First-principles data

With r²SCAN, we obtain for SiOI2 (space group Pna21) a formation energy of -1.4 eV per atom.
Calculations on Li2BeCl4 (space group I-42m) with r²SCAN yield a density ρ of 1.80 g/cc, an energy relative to competing phases of 6 meV atom⁻¹ and an atomisation energy per atom of 3.63 eV per atom.
Calculations on CuGa3O6 (space group P2/c) with r²SCAN yield a theoretical electronic band gap of 0.8 eV.
With r²SCAN, we obtain for InMo3N5 (space group P4/mmm) a volume per atom of 13 A^3/atom.
Calculations on SrNbWO6 (space group Amm2) with r²SCAN (remark: the magnetic order is undecided) yield a largest atomic magnetic moment of 0.19 μB, a μ_0M_s of 0.04 T, an absolute value of the spin polarization at EF of 38 % and an energy by which FM order is favored over the best competing order of 0.0 meV per magnetic atom.
With r²SCAN, we obtain for the TiMnH(101) surface (space group P4/mmm) a surface energy per unit area of 1.8 J/m2.
With r2SCAN+U+rVV10, we obtain for Bi3NiO6 (space group P-1) a formation energy of -1.2 eV per atom.
In experiments on Cr3Te4 (C2/m), the work function is 5.49 eV (film, 7 nm, synchrotron photoemission). Calculations on the monoclinic Cr3Te4(001) surface with r²SCAN yield a workfunction of 5.2 eV.